Calculated properties

Compound & Space group & System & Functional & Remark & Result & observed \\
\hline
TiPt2Se6 & P-3m1 & - & rev-vdW-DF2 & doubtful: it includes the strain energy of another functional's geometry & formation energy -0.61 eV/atom & - \\
anatase (titanium(IV) oxide) & - & uniaxially strained by +2.4% along [001] & GW (G0W0@PBE) & - & calculated band gap 3.72 eV & unstrained TiO2 (anatase, I41/amd): band gap = 3.2 eV \\
rhombohedral lithium indium ditelluride & R3m, No. 160 & +2% biaxial strain in (0001), no Poisson relaxation & DFT (PBEsol) & - & mean distance to the nearest neighbour 2.739 Å; shortest distance from In to its first shell of neighbours 2.689 Å; longest distance from In to its first shell of neighbours 2.923 Å & - \\
orthorhombic WMo$_3$S$_8$ & Pmm2, No. 25 & - & HSE06@PBE & - & calculated band gap 1.38 eV & - \\
Na3As & P63/mmc & - & CHGNet 0.3.0 (machine-learned potential) & - & shear modulus (Hill average) 5.55 GPa; Young's modulus (Hill average) 15.10 GPa; elastic constant C11 27.43 GPa; elastic constant C12 19.94 GPa; elastic constant C13 7.07 GPa; elastic constant C33 37.72 GPa & - \\
hexagonal gallium monoarsenide & P6$_3$/mmc, No. 194 & - & PW91 & - & density of states within about 0.2 eV of the Fermi level 0.449 states/eV per atom; mean Fermi velocity 8.488 10⁵ m/s; energy relative to the wurtzite structure 345.3 meV/atom & - \\
orthorhombic bismuth(III) fluoride & - & +2% (001) biaxial strain & DFT (PBEsol) & - & energy relative to the unstrained cell 3.533 meV/atom; mean in-plane stress, positive in tension 2.572 GPa & - \\
tetragonal Na$_2$HgI$_4$ & I$\bar{4}$, No. 82 & with the lattice vectors of Ag$_2$HgI$_4$ & MS2 & - & calculated smallest direct gap 2.629 eV & - \\
rhombohedral Ge$_5$SiN$_8$ & R$\bar{3}$m, No. 166 & - & RPBE & - & calculated smallest direct gap 2.111 eV & - \\
GeBiGaSe$_4$ & - & free-standing 2D crystal & HSE06@PBE & - & calculated smallest direct gap 1.050 eV & - \\
cubic CoPt & Pm$\bar{3}$m, No. 221 & - & DFT (PBE) & - & net magnetic moment 1.14 μB/atom & CoPt (tetragonal, P4/mmm): saturation moment per atom = 1.18 μB \\
tetragonal Mg$_3$MnTe$_4$ & P$\bar{4}$m2, No. 115 & - & DFT (LDA) & - & largest spin moment on one atom 3.906 μB & - \\
CaTiO3 & R3m & - & hybrid DFT (HSE06) & - & calculated band gap 3.88 eV & CaTiO3 (Pnma): band gap = 3.3 eV (powder, diffuse reflectance) \\
MoTe2 & P21/m & - & PBE+D3(BJ) & - & volume 24.2 Å³/atom & MoTe2 (P63/mmc): volume = 24.96 Å³/atom (diffraction) \\
Fe2Pt3PdNi2 & Pmm2 & - & WC & - & net magnetic moment 1.16 μB/atom & - \\
rhombohedral ScInN$_2$ & R$\bar{3}$m, No. 166 & -1.2% (0001) biaxial strain & DFT (PBEsol) & without LO-TO splitting & highest zone-center phonon frequency 596 cm-1 & - \\
SnSiS$_2$Se$_2$ & - & free-standing 2D crystal, under an in-plane biaxial strain of +1.5% & DFT (LDA) & doubtful & electron affinity 6.10 eV & - \\
monoclinic InScO$_3$ & C2/m, No. 12 & external pressure of 10 GPa & GLLB-SC & - & calculated band gap 5.81 eV & - \\
hexagonal Eu2AgCuAs2 & P-6m2 & - & DFT (PBE) & doubtful & density of states within about 0.2 eV of the Fermi level 0.071 states/eV per atom; spin polarisation near the Fermi level 80.07 % & - \\
tetragonal Ho$_2$MnRu$_4$Ga$_9$ & I4/mmm, No. 139 & - & DFT (PBE) & - & volume 16.0 Å³/atom & - \\
tetragonal Li$_4$PbSe$_2$I$_2$ & P4/mmm, No. 123 & - & MACE-MPA-0 (machine-learned potential) & without LO-TO splitting & highest zone-center phonon frequency 428 cm-1 & - \\
WCrO4 & Immm & +3% shear strain between [001] and [010] & DFT (LDA) & - & net magnetic moment 0.00 μB/atom & - \\
trigonal indium orthophosphate & P3$_1$21, No. 152 & +3% shear, axes [1$\bar{1}$00] and [11$\bar{2}$0] & DFT (PBEsol) & - & mean electron effective mass 0.48 m_e & - \\
orthorhombic InGa$_3$PAs$_3$ & Pmm2, No. 25 & uniaxially strained by -3% along [010] & DFT (PBE) & - & energy relative to the unstrained cell 7.117 meV/atom; uniaxial stress, positive in tension -3.163 GPa & - \\